CsCu4Sb3 in P4/mmm by r2SCAN+rVV10 → volume 22.5 Å³/atom
BaY2O4 in Pnma by r²SCAN → volume 15.6 Å³/atom
Ca6Zr7Tc(BO3)14 in R-3 by r²SCAN → volume 11.3 Å³/atom
SrBe4O5 in P2_1/c by r²SCAN → volume 9.7 Å³/atom
Zn5Te4Se in I-4 by r²SCAN → volume 27.3 Å³/atom
BaLaYSiO3N2 in Fmmm by r²SCAN → volume 14.2 Å³/atom
Tl2OsO6 in P4_2/mnm by r²SCAN → volume 13.4 Å³/atom
Cs2KCa2F7 in I4/mmm by r2SCAN+rVV10 → volume 19.2 Å³/atom
PbMn3(PO4)3 in Imma by r2SCAN+U → volume 12.6 Å³/atom; vs expt.: volume = 12.49 Å³/atom (296 K, diffraction)
boron subphosphide in R-3m by HSE06+D3 → volume 8.5 Å³/atom
Au3GaAl8 in Pm-3m by r²SCAN → volume 18.1 Å³/atom
Mg2InN in Pmmn by r²SCAN → volume 16.6 Å³/atom
InSe in P-3m1 by r2SCAN+rVV10 → volume 29.5 Å³/atom
Sr4Bi2O in P21/c by r2SCAN+rVV10 → volume 33.2 Å³/atom
Be3WN4 in Pnma by r²SCAN → volume 9.2 Å³/atom
SrLaGa3O7 in Cmm2 by r²SCAN → volume 14.4 Å³/atom
Ce3BiGe4O16 in C222 by r²SCAN → volume 13.5 Å³/atom
Ag2Hg2SiS5 in C2 by r²SCAN → volume 23.2 Å³/atom
Sc2WOs3 in P-3m1 by r²SCAN → volume 15.8 Å³/atom
Ca18Mg5PtO24 in P-1 by PBE0 → volume 12.9 Å³/atom
Sr7NiSn8O24 in Pm by r2SCANh → volume 13.1 Å³/atom
Co4AlSi3 in R3 by r²SCAN → volume 10.9 Å³/atom
Ta48AuGe15 in P1 by r²SCAN → volume 17.3 Å³/atom
Hf2ZrTa2FeOs6Ir3Al5 in P1 by r²SCAN → volume 15.0 Å³/atom